DFT results

[BEEF-vdW] Mg-Nb-Pd compound Mg2NbPd3 (P4/mmm, No. 123): electronic DOS in a window of about ±0.2 eV centered on the Fermi energy = 0.460 states/eV per atom
[r²SCAN+rVV10] Ta-Pd compound TaPd (P4/mmm, No. 123): cell volume per atom = 15.9 Å3/atom
[HSE12s] inverse perovskite Sr3NSb: calculated smallest direct gap = 0.965 eV [lab value: band gap = 1.15 eV (powder, diffuse reflectance)]
[r²SCAN] zirconium niobium carbide Zr2Nb4C3 (P-3m1, No. 164), on the lattice of Ti2Nb4C3: average nearest-neighbor distance = 2.179 Å, average distance from the Zr site to its 3 nearest neighbors = 2.251 Å
[HSE06] CoPdNi4 (P3m1), +2.4% uniaxial strain along [11-20], other dimensions held (remark: doubtful: the cell isn't fully relaxed): electronic DOS in a window of about ±0.2 eV centered on the Fermi energy = 0.347 states/eV per atom, spin polarization near the Fermi level = -32.58 %, largest single-site spin moment (m_max) = 2.156 μB, energy relative to the unstrained structure = -1.132 meV/atom, σ (uniaxial, tension positive) = 6.260 GPa
[PBEsol] Sr2PdAg (R3m): calculated band gap Eg = 0.00 eV
[LDA] titanium manganese telluride TiMnTe4 (P-3m1, No. 164), +1.5% shear strain between [11-20] and [0001]: magnetic moment per atom = 0.46 μB per atom
[PBEsol] Y-Co-Ni-In compound Y2CoNiIn4 (Amm2, No. 38): E_form = -0.43 eV per atom
[MACE-MPA-0 (machine-learned potential)] hexagonal iron monogermanide (P6/mmm, No. 191), -1.5% biaxial strain in the (10-10) plane: lowest optical phonon frequency at Γ (imaginary shown as negative) = 126.0 1/cm
[HSE06] potassium lithium cadmium selenide KLiCdSe2 (P3m1, No. 156), on the lattice of KLiCdS2: calculated band gap Eg = 2.43 eV
[r²SCAN] strontium calcium sulfide SrCa5S6 (C2/m, No. 12): lowest optical phonon frequency at Γ (imaginary shown as negative) = 125.5 1/cm, average lattice thermal conductivity at 300 K = 9.588 W/(m·K), average κL at 300 K (isotopically pure) = 9.859 W/(m·K)
[r²SCAN+rVV10+SOC] calcium hafnium fluoride CaHfF6 (Fm-3m, No. 225): E_form = -4.14 eV per atom
[HSE06] hafnium platinum germanide HfPtGe (P-62m, No. 189) (remark: doubtful: it includes the strain energy of another functional's geometry): E_form = -1.02 eV per atom
[rev-vdW-DF2] Zr-Ir compound ZrIr7 (Fm-3m, No. 225) (remark: doubtful: it includes the strain energy of another functional's geometry): E_form = -0.34 eV per atom
[r²SCAN] MgPbSn4Se5S (Pm, No. 6): bulk modulus B = 29 GPa
[HSE06] Nb-Co compound NbCo (Pmma, No. 51): electronic DOS in a window of about ±0.4 eV centered on the Fermi energy = 0.665 states/eV per atom, highest Γ-point phonon frequency of the simulation cell = 232.1 1/cm
[r²SCAN+rVV10+SOC] Nb-Rh-Al compound NbRh2Al3 (P4/mmm, No. 123): calculated band gap Eg = 0.00 eV
[r²SCAN] Al2TeS (R3m, No. 160), on the lattice of Ga2TeS (remark: without LO-TO splitting): highest phonon wavenumber at q = 0 (without LO–TO splitting) = 326 1/cm
[PBEsol] 2H-YCuO2 (P63/mmc, No. 194), -0.8% uniaxial strain along [0001] (remark: without LO-TO splitting): highest phonon wavenumber at q = 0 (without LO–TO splitting) = 740 1/cm
[PBEsol] sodium silver gold telluride Na2AgAuTe2 (P-6m2, No. 187): cell volume per atom = 25.9 Å3/atom
[LDA] SiGe (P-6m2, No. 187), at 1.5 GPa: calculated band gap Eg = 0.24 eV [lab value: Si0.5Ge0.5 (alloy, amorphous): optical gap = 1.45 eV (film, hydrogenated a-Si,Ge:H, about 50 at.% Ge, glow discharge, Tauc plot)]
[optB86b-vdW+U] Pb2CuO2F2 (I4/mmm, No. 139): cell volume per atom = 14.4 Å3/atom
[PET-OMat-S (machine-learned potential)] Co-Pd-Sn compound CoPdSn2 (P-3m1, No. 164): E_form = -0.28 eV per atom
[HSE06] Mn-Rh-In compound Mn2RhIn (F-43m, No. 216) (remark: not the ground state): cell volume per atom = 16.3 Å3/atom
[vdW-DF-cx] mercury zinc sulfide Hg4ZnS5 (I-4m2, No. 119), +1% uniaxial strain along [100]: energy relative to the unstrained structure = 0.305 meV/atom, σ (uniaxial, tension positive) = 0.411 GPa
[PBEsol on HSE06 bands + spin-orbit coupling] AlSiCN (P3m1, No. 156), -1.6% uniaxial strain along [11-20] (remark: doubtful): mean transverse hole mobility μh (⊥ loading axis, T = 300 K) = 56.54 cm²/Vs
[PBEsol] TiW (Cmmm): electronic DOS in a window of about ±0.2 eV centered on the Fermi energy = 1.352 states/eV per atom, Fermi velocity averaged over the Fermi surface = 4.187 10⁵ m/s, G_Hill = 60.30 GPa, aggregate Young's modulus Y (VRH) = 165.1 GPa, ν_VRH = 0.369, polycrystalline longitudinal elastic wave velocity vl = 4.860 km s⁻¹
[PBEsol] Mg-Zr-Ir-Ni compound MgZrIrNi (F-43m, No. 216): electronic DOS in a window of about ±0.2 eV centered on the Fermi energy = 0.597 states/eV per atom, Fermi velocity averaged over the Fermi surface = 4.918 10⁵ m/s, G_Hill = 44.67 GPa, aggregate Young's modulus Y (VRH) = 122.7 GPa, c11 = 184.9 GPa, c12 = 148.8 GPa
[r²SCAN] La2Ag3NiAl2 (P3m1): E_form = -0.32 eV per atom
[HISS] fergusonite lutetium orthotantalate (C2/c, No. 15), -1.5% uniaxial strain along [001]: calculated smallest direct gap = 6.708 eV
[WC] delafossite AgAlO2 (R-3m): calculated band gap Eg = 1.49 eV [lab value: band gap = 3.2 eV (3-layer polytype, powder, diffuse reflectance)]
[LDA] Ni-Co-Pd compound NiCo4Pd (P2/m, No. 10): magnetic moment per atom = 1.26 μB per atom